DFT results

[DFT (PBE)] CaMg (#221): density of states within about 0.4 eV of the Fermi level = 0.854 states/eV per atom, energy relative to the R-3m order = -140.2 meV/atom
[r2SCAN meta-GGA] hexagonal ZnS: volume = 19.4 Å³ per atom; vs expt.: volume = 19.81 Å³/atom (diffraction)
[rSCAN] Ni3ZnC (Pm-3m) (remark: doubtful: it includes the strain energy of another functional's geometry): formation energy = -0.07 eV per atom
[DFT (PBE)] Cu₂InAlO₄ (#164), on the lattice of Cu2InGaO4: bulk modulus = 113 GPa